DFT-r2SCAN predicts that Lu₂AcS₄ (Cmcm, #63) has a cell volume per atom of 23.6 Å³/atom.

DFT-r2SCAN predicts that GaZr₂AsTeS (P4̄m2, #115) has a cell volume per atom of 21.0 Å³/atom.

DFT-r2SCAN gives the (211) face of La₂Ru₃Ge₅ (Ibam, #72) (remark: perhaps lowered by a distortion) a γ_surf of 1.30 J m⁻².

a hydrogen-like model (on r²SCAN+rVV10's band mass) predicts that Hᵢ in Ga₅O₆N (C2/m, #12) (remark: a hydrogen-like estimate) has a Hi donor depth below the CBM, calculated with the HSE06 hybrid functional of 0.03 eV and a HSE06 depth of the defect's deepest level from the nearer band edge of 0.03 eV.

r²SCAN+D4 gives GeS (R3̄m, #166) a shear modulus of 21 GPa and a Young's modulus E of 52 GPa.

DFT-HSE06 gives SrAlGeN3 (Cc) a cell volume per atom of 13.1 Å³/atom.

DFT-r2SCAN predicts that Oᵢ in Hf₅MnSb₃ (P6₃/mcm, #193) has an O binding energy (one added atom) of 4.07 eV, a change in cell volume induced by one extra oxygen atom of 10.1 Å³ and a net spin moment change of the simulation cell after inserting one oxygen atom of 0.79 μ_B.

DFT-r2SCAN predicts that elpasolite Cs₂NaLuCl₆ (Fm3̄m, #225) has an electronic part of the relative permittivity at the r²SCAN level of 2.73.

HSE06+D3 predicts that PbF3 (R-3) has a theoretical Eg^dir of 4.29 eV, a theoretical band gap in the presence of spin-orbit coupling of 3.82 eV, a calculated density of 6.09 g/cm3 and an E_hull (compound itself excluded from the hull) of 18 meV per atom.

DFT-r2SCAN predicts that the (01-15) surface of ThHf2N2 (R-3m) has a γ_surf of 1.49 J m⁻².

r²SCAN+rVV10 gives 2H-BaNiO3 (P63/mmc) a cell volume per atom of 13.0 Å³/atom. In experiments on BaNiO3 (P63/mmc), the volume is 13.20 Å³/atom (diffraction).

DFT-r2SCAN gives NbNi₄IrCuTe₂ (C2/m, #12) a formation energy of -0.27 eV atom⁻¹.

DFT-r2SCAN predicts that Pt₂Al₂Si (P3̄m1, #164) has a cell volume per atom of 15.7 Å³/atom.

r²SCAN+rVV10 gives the (112) face of ErZrNi (Pnma, #62) (spin-unpolarized) a work function of 3.66 eV.

DFT-r2SCAN predicts that SrHfP₂ (R3̄m, #166) has a shear modulus of 57 GPa and a Young's modulus E of 140 GPa.

HSE06 with spin-orbit coupling gives HgBe4S5 (I-4) a theoretical Eg of 4.26 eV.

DFT-r2SCAN predicts that V₄Ru₂Pt₃ (I4/mmm, #139) has a cell volume per atom of 14.1 Å³/atom.

r²SCAN+rVV10 gives MgZn4Se5 (I-4m2) an incompressibility of 64 GPa.

DFT-r2SCAN gives ScGaS₃ (Pnma, #62) a formation energy of -1.50 eV atom⁻¹.

DFT-r2SCAN gives NdSc(BO3)2 (R-3) a high-frequency dielectric constant ε∞ of 3.43, a frequency of the lowest-lying optic mode at the zone centre of 91 cm⁻¹ and an ω_max(Γ) with LO–TO splitting of 1374 cm⁻¹.

DFT-r2SCAN gives Ti₉O₁₇ (Cmcm, #63) a cell volume per atom of 11.4 Å³/atom. Experiment gives Ti9O17 (P-1) a volume of 10.53 Å³/atom (diffraction).

the study of a defect (r²SCAN+rVV10, against HSE06's band edges) predicts that Si_As in MgAl₄As₄Te (Cmc2₁, #36) has a ΔEf of the defect at midgap under optimal growth conditions for its formation of 0.80 eV.

r²SCAN+rVV10 predicts that GdIn13Se21 (P3) has a theoretical Eg of 1.05 eV.

r²SCAN+rVV10 predicts that SrCaZn₃Se₅ (P2₁3, #198) has a formation energy of -1.23 eV atom⁻¹.

DFT-HSE06 predicts that BiMg₃Al₅Te₉ (P1, #1) has a theoretical Eg^dir of 2.34 eV and a theoretical band gap in the presence of spin-orbit coupling of 2.12 eV.

DFT-r2SCAN predicts that Zr3InC2Bi (P2/m) has a total magnetic moment per atom of 0.00 μB/atom.

r²SCANh predicts that MnBe₂P₂ (P3̄m1, #164) has a theoretical Eg of 0.65 eV.

DFT-r2SCAN predicts that the (100) surface of BaVO3Cl (Pnma) has a γ_surf of 0.50 J m⁻².

DFT-r2SCAN gives Ni₇Ir₂Al₈Si₂ (R3̄m, #166) a calculated density of 7.48 g/cm3, an E_hull (compound itself excluded from the hull) of 40 meV per atom, an E_coh per atom of 5.14 eV atom⁻¹ and a total DOS at the Fermi energy of 0.32 per eV per atom.

DFT-r2SCAN predicts that the (010) face of WAlB MAB phase has a work function of 3.36 eV.

DFT-r2SCAN predicts that the (110) face of Mg₂Ir₅ZnB₂ (P4/mbm, #127) has a r2SCAN-calculated energy of nondissociative adsorption of CO of -2.49 eV.

DFT-r2SCAN gives V₂B (I4/mcm, #140) a cell volume per atom of 10.4 Å³/atom.